formula; space group; system; measured; method; remark; result
Nb3W2Mo; P2/m; +0.75% uniaxial strain parallel to [001]; -; DFT (PBEsol); -; "D(E) averaged from about 0.2 eV below to about 0.2 eV above EF 0.595 states/eV per atom; E_strained − E_unstrained 0.691 meV per atom; uniaxial stress (tension positive) 1.681 GPa"
ordered AlP0.25As0.75; I-42m; -; -; DFT-LDA; -; average electron effective mass 0.30 m₀
Mo3Nb; Cmcm; -; -; PET-OMAD-S (machine-learned potential); -; lowest q = 0 optical phonon frequency ν_opt (minus sign if imaginary) 163.2 1/cm
Ag3TiF7; R3m; +1% uniaxial strain parallel to [11-20]; -; r²SCAN+rVV10; -; "E_strained − E_unstrained 0.202 meV per atom; uniaxial stress (tension positive) 0.498 GPa"
6H-silicon carbide; P63mc; (11-20)-plane biaxial strain: +2%; unstrained SiC (6-layer polytype, P63mc): volume = 10.36 Å³/atom (diffraction); r2SCAN meta-GGA; -; average volume per atom 10.7 Å³/atom
V3Cu2; I4/mmm; at 9 GPa; -; DFT (PBEsol); without LO-TO splitting; highest phonon wavenumber at q = 0 (without LO–TO splitting) 338 1/cm
AgAlSe2O8; C2/m; -; -; DFT (PBEsol); -; average electron effective mass 0.46 m₀
Mg2NF; I41/amd; -; -; DFT (PBEsol); -; "lowest q = 0 optical phonon frequency ν_opt (minus sign if imaginary) 110.9 1/cm; lattice thermal conductivity (κxx + κyy + κzz)/3 at room temperature 15.13 W m-1 K-1; κ_lat ⊥ c at room temperature 16.95 W m-1 K-1; direction-averaged lattice contribution to the thermal conductivity at room temperature with every element isotopically pure 15.43 W m-1 K-1"
ordered K0.5Na0.5MgAs; P4mm; -; -; PBEsol on HSE06 bands + spin-orbit coupling; -; "directionally averaged electron mobility at room temperature 258.0 cm²/(V s); in-plane (basal) electron mobility at room temperature 283.2 cm²/(V s); c-axis electron mobility μn (300 K) 207.7 cm²/(V s); directionally averaged hole mobility at room temperature 12.67 cm²/(V s); basal-plane hole mobility at room temperature 18.96 cm²/(V s); c-axis μp at room temperature 0.096 cm²/(V s)"
W2Ru2CN; Pm; -; -; HISS; -; D(E) averaged from about 0.2 eV below to about 0.2 eV above EF 0.271 states/eV per atom
SnTiS2Se2; P3m1; -; -; rVV10; -; average volume per atom 23.5 Å³/atom
Hf2CN4; P-3m1; -; -; SCAN+rVV10; -; hole eff. mass (directional harmonic avg.) 1.332 m₀
Ga4NP2Sb; Pmm2; -; -; DFT-LDA; -; D(E) averaged from about 0.2 eV below to about 0.2 eV above EF 0.161 states/eV per atom
InGa2AlSb4; P-42m; -; -; r2SCAN meta-GGA; -; average volume per atom 30.5 Å³/atom
SrZnSn3; I4mm; -; -; rev-vdW-DF2; -; D(E) averaged from about 0.2 eV below to about 0.2 eV above EF 0.411 states/eV per atom
KAgSnF6; P312; -; -; BLYP; -; average volume per atom 19.5 Å³/atom
AlB5P5As; Pm; +1% uniaxial strain parallel to [010]; -; PET-OMat-S (machine-learned potential); without LO-TO splitting; highest phonon wavenumber at q = 0 (without LO–TO splitting) 744 1/cm
MgAg2SnS4; P-42m; -; -; r2SCAN meta-GGA; -; ΔEf -0.67 eV atom⁻¹
RhCu3; I4/mmm; -; -; r2SCAN meta-GGA; -; "D(E) averaged from about 0.2 eV below to about 0.2 eV above EF 0.598 states/eV per atom; mean magnitude of the group velocity on the Fermi surface 2.305 10⁵ m/s; direction-averaged resistivity scaling figure of merit (ρ0λ) 27.44 10⁻¹⁶ Ω m²; bulk resistivity × MFP, basal plane 24.24 10⁻¹⁶ Ω m²; c-axis resistivity–mean free path product 37.27 10⁻¹⁶ Ω m²"
BeCd3S2Se2; R3m; (10-10)-plane biaxial strain: +1%; -; r2SCAN meta-GGA; -; lowest q = 0 optical phonon frequency ν_opt (minus sign if imaginary) 29.48 1/cm
thallium hexafluoroarsenate; R-3; -; -; MS-B86bl; -; calculated bandgap energy 5.43 eV
CuSbS; Pmn21; -; -; HSE06 hybrid DFT; without LO-TO splitting; highest phonon wavenumber at q = 0 (without LO–TO splitting) 315 1/cm
InBiV2O8; I-4m2; -; -; r²SCAN+D3(BJ)-ATM; -; "average electronic part of the relative permittivity 5.103; mean long-wavelength refractive index 2.259; Δn (ne − no) 0.223"
SrMn2As2; P-3m1; -; -; DFT (PBEsol); not the ground state; net magnetic moment μ 0.93 μ_B/atom
GeClBr; C2/m; at 1 GPa; -; HSE06 hybrid DFT; -; calculated minimum direct band gap 3.220 eV
Al2TeSe4; I4/m; (001) biaxial strain, ε∥ = +2%, ε⊥ = 0; -; r2SCAN meta-GGA; -; "average distance from each atom to its closest neighbor 2.476 Å; minimum distance from Te to its nearest neighbors 2.847 Å; longest Te bond length in the first coordination shell 2.847 Å"
RbPbSbCl6; P312; P = 0.5 GPa; -; r2SCAN meta-GGA; -; "lowest q = 0 optical phonon frequency ν_opt (minus sign if imaginary) -40.56 1/cm; average electronic part of the relative permittivity 3.195; mean long-wavelength refractive index 1.788; Δn (ne − no) -0.170"
ordered In0.5Ga0.5S; Pmn21; -; -; PET-OMAD-S (machine-learned potential); -; ΔEf -0.56 eV atom⁻¹
Mg7BeSe8; P3m1; -; -; DFT (PBEsol); -; "longitudinal sound velocity vl (polycrystalline) 4.638 km/s; speed of sound (shear waves, polycrystal) 2.223 km/s; ΘD (elastic) 255.1 K"
tellurium dioxide; Aea2; -; TeO2 (alpha-TeO2 tetragonal, P41212): highest zone-centre phonon = 784 cm⁻¹ (single crystal, polarized Raman); rVV10; without LO-TO splitting; highest phonon wavenumber at q = 0 (without LO–TO splitting) 567 1/cm
ordered GaAs0.875Sb0.125; P-4m2; -; -; DFT (PBEsol); -; "lowest q = 0 optical phonon frequency ν_opt (minus sign if imaginary) 61.42 1/cm; lattice thermal conductivity (κxx + κyy + κzz)/3 at room temperature 22.61 W m-1 K-1; κ_lat ⊥ c at room temperature 22.50 W m-1 K-1; lattice thermal conductivity κL along c at room temperature 22.84 W m-1 K-1; direction-averaged lattice contribution to the thermal conductivity at room temperature with every element isotopically pure 22.93 W m-1 K-1"
aluminium niobate; P21/c; -; -; AM05; doubtful; average electron effective mass 0.73 m₀